formula  symmetry  system  observed  theory  remark  volume per atom [Å3/atom]
MoW2S6  P3m1  (0001) plane strained biaxially by -3%  -  rVV10  -  17.8
HgCdSeTe  P3m1  -  -  SevenNet-0 (machine-learned potential)  -  33.7
CrTi2N3  C2/c  -  -  DFT (PBEsol)  -  9.0
Al2GaInN4  P-42m  -  -  RPBE  -  12.3
Al2Ga4P3As3  P3m1  uniaxially strained by -0.5% along [11-20]  -  DFT (PBEsol)  -  21.4
SnSr2S4  Ama2  (010) plane strained biaxially by -1.2%  unstrained SnSr2S4 (Ama2): volume = 26.61 Å³/atom (diffraction)  MACE-MPA-0 (machine-learned potential)  -  27.2
YbMnO2  R-3m  -  -  PET-OMat-S (machine-learned potential)  not the ground state  12.4
CsCl-type AgSc  -  -  volume = 19.86 Å³/atom (diffraction)  DFT-LDA  -  18.6
Pb2ScSbO6  P4/mmm  uniaxially strained by -2% along [110]  -  MACE-MPA-0 (machine-learned potential)  -  13.7
CuAu-ordered Ga2PAs  P-4m2  -  -  PET-OMAD-S (machine-learned potential)  -  21.4
Si7C9  Pmm2  under 1.5 GPa pressure  -  r2SCAN+rVV10  -  12.8
MoNiB  Pnma  -  -  DFT (PBE)  -  10.3